[r²SCAN] aluminium tetraoxycarbide (Al4CO4) in Cmc21, No. 36: κph,a (300 K, r2SCAN BTE) = 59.75 W/(m·K), phonon thermal conductivity along b at room temperature from r²SCAN Boltzmann transport calculations = 37.10 W/(m·K), c-axis κ_lat at room temperature from first-principles Boltzmann transport (r²SCAN) = 46.35 W/(m·K), κ-weighted median phonon MFP (r2SCAN, BTE, 300 K) = 201.1 nm, r2SCAN-BTE orientationally averaged lattice thermal conductivity at room temperature in the isotopically pure limit = 47.82 W/(m·K), four-phonon (4ph) share of scattering among the phonons responsible for heat transport at room temperature from the Peierls–Boltzmann equation in r2SCAN = 3.2 %
[r²SCAN] AuPd4B in C2/c, No. 15: λ × mean-squared phonon energy = 89.4 meV², α²F-weighted log-average phonon energy from r2SCAN = 13.3 meV
[Meep, on r2SCAN+rVV10] La3Te2S in P-3m1, No. 164: 193 nm extinction ratio as a wire-grid polarizer = 25.8 dB, wire-grid polarizer transmittance at 193 nm = 28 %
[isotropic Eliashberg theory in r2SCAN] Pt3Ta in Pmmn, No. 59: r2SCAN-based critical temperature within the isotropic Migdal–Eliashberg formalism = 0.5 K
[r2SCAN+rVV10] PbAg2F8 in C2/m, No. 12, (110) surface plane (remark: perhaps lowered by a distortion): specific surface energy = 0.57 J/m^2
[HSE06] ordered AgGa0.5Al0.5Te2 in I-4, No. 82: computed band gap = 1.61 eV
[r2SCAN+rVV10] Sr3AsP2 in P-62m, No. 189: bulk modulus K = 48 GPa
[r2SCAN+rVV10] Pt2KS3 in R-3m, No. 166: computed band gap = 1.35 eV
[r2SCAN+rVV10] Ba2TeO5 in Pnma, No. 62: calculated density = 6.56 g cm⁻³, E_compound − E_competing phases = -19 meV/atom, cohesion energy = 5.05 eV/atom
[r²SCAN] β-trisilicon tetranitride: calculated density = 3.20 g cm⁻³, E_compound − E_competing phases = -500 meV/atom, cohesion energy = 6.02 eV/atom [experimental value: density = 3200 kg/m³ (β); Si3N4 (α, P31c): cohesive energy = 5.9124 eV per atom]
[r²SCAN] BaLiSbS3 in Pbam, No. 55: calculated density = 3.75 g cm⁻³, E_compound − E_competing phases = -23 meV/atom, cohesion energy = 3.91 eV/atom
[r2SCAN+rVV10] AlSbSe3 in Cmc21, No. 36, (010) surface plane: specific surface energy = 0.13 J/m^2
[r²SCAN] MoVAs2 in Pmc21, No. 26: shear modulus = 93 GPa, elastic modulus = 225 GPa
[r2SCAN, of the electrons alone, at long wavelengths] Al2SeS2 in I41md, No. 109: refractive index anisotropy (Δn) = 0.044, refr. index = 2.100
[r2SCAN+U] VNdO3 in P21/m, No. 11: V/N = 11.9 Å3/atom [experimental value: VNdO3 (Pm-3m): volume = 11.77 Å³/atom (diffraction)]
[r²SCAN] FeNiS4 in P21/c, No. 14: computed direct gap Eg^dir = 0.89 eV